Computed values

Formula, Space group, Case, observed, Theory, Calculated E_g [eV]
tetragonal hafnium zirconium oxide HfZrO4, "P-4m2, No. 115", "(001)-plane biaxial strain: +1.5%, cell clamped out of plane", -, DFT-PBEsol, 4.0
orthorhombic Ga2Al3P2As3, "Imm2, No. 44", under biaxial strain of -1% in the (100) plane, -, HSE06@PBE, 2.0
trigonal gallium aluminum nitride Ga3AlN4, "P3m1, No. 156", under biaxial strain of +2% in the (0001) plane, "Ga3AlN4 (alloy, P63mc): band gap = 3.95 eV (film, 106 nm, 300 K, spectroscopic ellipsometry)", GW (G₀W₀@PBE), 3.3
Co2SnSi, Imm2, "-3% biaxial strain in the (100) plane, other dimensions held", -, DFT-PBE, 0.0
HfTaV4N6, P3m1, -, -, DFT-PBE, 0.0
orthorhombic Cu-Zn-Bi compound Cu6ZnBi, "Pmm2, No. 25", under biaxial strain of +2% in the (010) plane, -, DFT-r2SCAN, 0.0
InH2F, P4/mmm, -, -, PBE+D3, 0.0
rhombohedral Ge3Si5, "R3m, No. 160", at the lattice parameters of Sn3Si5, -, DFT-HSE06, 0.6
Sr2HfZrO6, Fm-3m, at 5 GPa, -, r²SCANh, 5.0
cubic KNaSbNbO6, "F-43m, No. 216", under biaxial strain of -1.5% in the (110) plane, -, HSE06@PBE, 4.4
stannite Cu2HgSnSe4, -, applied [100]–[001] shear of +1.5%, "unstrained Cu2HgSnSe4 (tetragonal, I-42m): band gap = 0.17 eV", DFT-PBE, 0.0
Al5InTe3Se3, -, "nanosheet, biaxial in-plane strain ε = +2%", -, HSE06@PBE, 2.1
Sr2SnZrO6, I4/m, -, -, optB88-vdW, 4.0
SrAl2TiO6, R32, -, -, DFT-PBEsol, 1.9
rhombohedral Nb-Co-Ag compound Nb2Co3Ag, "R-3m, No. 166", -, -, optB88-vdW, 0.0
HfZrSe4, P-3m1, +2% biaxial strain in the (0001) plane, -, GW (G₀W₀@PBE), 0.9
hexagonal cadmium scandium tin oxide CdSc2SnO6, "P-6m2, No. 187", at 9 GPa, -, DFT (LDA), 0.0
rhombohedral indium gallium phosphide InGa5P4, "R3m, No. 160", -, -, r²SCAN+rVV10, 0.0
cubic scandium platinum antimonide ScPtSb, "F-43m, No. 216", at the lattice parameters of YPtSb, -, DFT-r2SCAN, 0.2
SnSi3CGe3, Cm, +0.75% biaxial strain in the (010) plane, -, GFN1-xTB (tight binding), 0.0
tetragonal sodium lithium fluoride NaLi2F3, "I4/mmm, No. 139", -, -, rSCAN, 8.2
tetragonal AgH2N, "I-4, No. 82", at 2 GPa, -, r²SCAN+rVV10, 0.0
hexagonal gallium niobium carbide GaNbC2, "P63mc, No. 186", at the lattice parameters of GaVC2, -, DFT-HSE06, 0.6
orthorhombic indium selenide InSe, "Pnnm, No. 58", -, "InSe (rhombohedral, R3m): band gap = 1.32 eV (indirect)", r²SCAN0, 1.7